Calculated properties

3C-CSi (biaxially strained by +1% in the (110) plane) was studied in MEAM (force field), where its energy difference ΔE with respect to the unstrained lattice equals 2.890 meV per atom and its ⟨σ_∥⟩ (tension positive) equals 4.439 GPa.

Within revPBE, B1 CTa (biaxially strained by +1% in the (001) plane) is found to have a mean atomic volume of 11.5 A^3/atom. In the lab, unstrained CTa (Fm-3m) shows a volume of 11.04 Å³/atom (diffraction).

β-O2Pb (P = 1.5 GPa) was studied in PBEsol, where its mean atomic volume equals 14.1 A^3/atom. As measured, O2Pb (P42/mnm) at ambient pressure has a volume of 13.87 Å³/atom (diffraction).

B1 CZr (+2.25% equibiaxial strain in (001), other strain components zero) was studied in PBEsol+SOC, where its density of states N(E) averaged over approximately E_F ± 0.2 eV equals 0.153 states/eV per atom and its mean Fermi speed equals 5.348 10⁵ m/s.